Simulation summary

PET-OMAD-S (machine-learned potential) predicts that TaWTiRu (space group No. 216) (lattice parameters set to TaWMoRu values) (remark: without LO-TO splitting) has a top zone-centre optical mode of 282 cm^-1.

DFT (PBEsol) predicts that GaAl4N5 (space group No. 82) (remark: without LO-TO splitting) has a top zone-centre optical mode of 717 cm^-1.

r2SCAN meta-GGA gives Ga4AlN4As (space group No. 119) (under 5 GPa pressure) (remark: without LO-TO splitting) a top zone-centre optical mode of 697 cm^-1.

r2SCAN meta-GGA predicts that SnGe6Si (space group No. 82) (+3% (001) biaxial strain) (remark: without LO-TO splitting) has a top zone-centre optical mode of 352 cm^-1.

MACE-MPA-0 (machine-learned potential) predicts that AuAg3 (space group I4/mmm) (remark: without LO-TO splitting) has a top zone-centre optical mode of 143 cm^-1.

r2SCAN meta-GGA gives Pb6CdSTe6 (space group No. 160) (+1.5% (0001) biaxial strain) (remark: without LO-TO splitting) a top zone-centre optical mode of 184 cm^-1.

DFT (PBEsol) gives Ruddlesden-Popper Ba2ZrO4 (space group No. 139) (shear strain of +6.75% between the [110] and [001] directions) (remark: without LO-TO splitting) a top zone-centre optical mode of 534 cm^-1.

DFT (PBEsol) gives BiSbV2O8 (space group P2) (+4.5% biaxial strain in the (100) plane) (remark: without LO-TO splitting) a top zone-centre optical mode of 884 cm^-1.

r2SCAN meta-GGA predicts that Al6PAs5 (space group No. 115) (remark: without LO-TO splitting) has a top zone-centre optical mode of 441 cm^-1.

DFT (PBEsol) predicts that AuCu2Zn (space group No. 139) (remark: without LO-TO splitting) has a top zone-centre optical mode of 208 cm^-1.

r2SCAN meta-GGA predicts that KIF2 (space group No. 194) (biaxially strained by +3% in the (10-10) plane, cell otherwise fixed) (remark: without LO-TO splitting) has a top zone-centre optical mode of 456 cm^-1.

vdW-DF2 gives Ba2ZnSbO6 (space group No. 225) (remark: without LO-TO splitting) a top zone-centre optical mode of 592 cm^-1.

DFT (PBEsol) gives Cu4SiP (space group No. 166) (remark: without LO-TO splitting) a top zone-centre optical mode of 349 cm^-1.

HSE06 hybrid DFT predicts that Rb2CuBr3Cl (space group Amm2) (remark: not the ground state; without LO-TO splitting) has a top zone-centre optical mode of 274 cm^-1.

DFT (PBEsol) gives MnP-type NiSi (space group No. 62) (remark: without LO-TO splitting) a top zone-centre optical mode of 413 cm^-1. Experimentally, NiSi (Pnma) has a highest zone-centre phonon of 398 cm⁻¹ (film, Raman scattering at room temperature).

HSE06 hybrid DFT gives MgMn2Se2Te (space group Imm2) (on the lattice of MgZn2Se2Te) (remark: without LO-TO splitting) a top zone-centre optical mode of 312 cm^-1.

DFT (PBEsol) gives Au2CdZn (space group No. 123) (remark: without LO-TO splitting) a top zone-centre optical mode of 159 cm^-1.

r2SCAN meta-GGA gives Cs3TeO4F (space group No. 215) (-1.5% (111) biaxial strain) (remark: without LO-TO splitting) a top zone-centre optical mode of 797 cm^-1.

PET-OMat-S (machine-learned potential) gives Ti4MoWAl6 (space group No. 12) (remark: without LO-TO splitting) a top zone-centre optical mode of 348 cm^-1.

rVV10 gives TiTeHI (space group R3m) (remark: without LO-TO splitting) a top zone-centre optical mode of 838 cm^-1.

vdW-DF2 predicts that AgH4WNS4 (space group No. 82) (remark: without LO-TO splitting) has a top zone-centre optical mode of 3185 cm^-1.

DFT (PBEsol) gives InGaCdO4 (space group No. 160) (remark: without LO-TO splitting) a top zone-centre optical mode of 602 cm^-1.

DFT (PBEsol) gives LaAlIn2O6 (space group No. 148) (remark: without LO-TO splitting) a top zone-centre optical mode of 594 cm^-1.

DFT (PBEsol) predicts that Cd4SSe2Te (space group No. 156) (remark: without LO-TO splitting) has a top zone-centre optical mode of 271 cm^-1.